r2SCAN run on PbC2SiO8 in P3m1, no. 156 finished: calculated VBM–CBM gap = 0.00 eV
GW (G0W0@PBE) run on Cu2GaScO4 in P-3m1, no. 164, constrained to the Cu2GaAlO4 lattice finished: calculated VBM–CBM gap = 2.66 eV
LDA run on ordered Si0.5Ge0.5 in Ama2, no. 40 finished: calculated VBM–CBM gap = 0.29 eV; vs measured: Si0.5Ge0.5 (alloy, amorphous): optical gap 1.45 eV (film, hydrogenated a-Si,Ge:H, about 50 at.% Ge, glow discharge, Tauc plot)
rSCAN run on PtNiSi in F-43m, no. 216, at 10 GPa finished: calculated VBM–CBM gap = 0.00 eV; vs measured: PtNiSi (P-62m) at ambient pressure: band gap 0 eV (metallic, no gap)
mBJ run on ordered Na0.5K0.5NbO3 in R3, no. 146 finished: calculated VBM–CBM gap = 3.08 eV
HSE06@PBE run on ordered Na0.5Li0.5NbO3 in R3, no. 146 finished: calculated VBM–CBM gap = 5.13 eV
WC run on ReZn in Pm-3m, no. 221, constrained to the MnZn lattice finished: calculated VBM–CBM gap = 0.00 eV
HSEsol run on LaVO3 in Pm-3m (remark: not the ground state) finished: calculated VBM–CBM gap = 0.00 eV; vs measured: LaVO3 (Pnma): band gap 1.1 eV (optical spectroscopy)
PBE+D3(BJ) run on indium monosulfide in P-6m2, no. 187 finished: calculated VBM–CBM gap = 0.75 eV; vs measured: InS (Pnnm): band gap 1.9 eV (single crystal, 300 K, optical measurements)
GW (G0W0@PBEsol) run on Ca2PCl in P3m1, no. 156 finished: calculated VBM–CBM gap = 2.89 eV
HSE06 run on Cu2ZnSnSe4 in I-42m finished: calculated VBM–CBM gap = 0.62 eV; vs measured: Cu2ZnSnSe4 (tetragonal, I-4): band gap 1.0 eV
r2SCAN run on Ga5N2As3 in Imm2, no. 44, at 12 GPa finished: calculated VBM–CBM gap = 0.00 eV
revPBE run on FeCo6Pt in P4/mmm, +0.75% biaxial strain in the (110) plane finished: calculated VBM–CBM gap = 0.00 eV
TPSS run on ordered Zr0.5Ti0.5Si in P2_1/m, no. 11, +1% biaxial strain parallel to (010) finished: calculated VBM–CBM gap = 0.00 eV
GW (G0W0@PBE) run on ordered Cd0.5Zn0.5S0.75Se0.25 in P3m1, no. 156 finished: calculated VBM–CBM gap = 1.91 eV
PBE+D3(BJ) run on TeSe5 in C2 finished: calculated VBM–CBM gap = 0.18 eV
PBEsol run on ordered Zr1.5Ti1.5Hg in R32, no. 155 finished: calculated VBM–CBM gap = 0.00 eV
HSE06 run on ordered In0.5Al0.25Ga0.25As in P3m1, no. 156, at 1.5 GPa finished: calculated VBM–CBM gap = 0.95 eV
PBEsol run on ordered Hg0.25Zn0.75S in P-4m2, no. 115, +2.4% biaxial strain parallel to (001) finished: calculated VBM–CBM gap = 1.11 eV
HSE06@PBE run on InAlO3 in R32, no. 155, [1-100] axis strained by +2.25%, remaining dimensions unchanged finished: calculated VBM–CBM gap = 3.93 eV
PBEsol run on Ge2SiN4 in I-42d, -2.4% biaxial strain in the (001) plane finished: calculated VBM–CBM gap = 2.77 eV
PBE run on ordered Sn0.25Si0.25Ge0.5 in P3m1, no. 156, +1.6% (0001) biaxial strain, out-of-plane dimension fixed finished: calculated VBM–CBM gap = 0.00 eV
HSE06 run on wurtzite indium arsenide in P6_3mc, no. 186 finished: calculated VBM–CBM gap = 0.51 eV; vs measured: InAs (wurtzite, P63mc): band gap 0.44 eV (nanostructure, 300 K, polarized photocurrent spectroscopy)
PBE run on Li3SbNi2O6 in C2/c, no. 15, +0.75% biaxial strain parallel to (100) (remark: doubtful) finished: calculated VBM–CBM gap = 0.50 eV